Calculated properties

r2SCAN+U run on La2CuRhO6 [P21/m] finished: atomic volume = 12.4 A^3/atom
r2SCAN+rVV10 run on NbCoTe2 [P3m1] finished: atomic volume = 23.7 A^3/atom [measured: NbCoTe2 (Cmce): volume = 22.05 Å³/atom (diffraction)]
r2SCAN+rVV10 run on Rb2USe3S [Immm] finished: atomic volume = 33.7 A^3/atom
r2SCAN+rVV10 run on PaNaSe2S [Cmcm] finished: atomic volume = 26.1 A^3/atom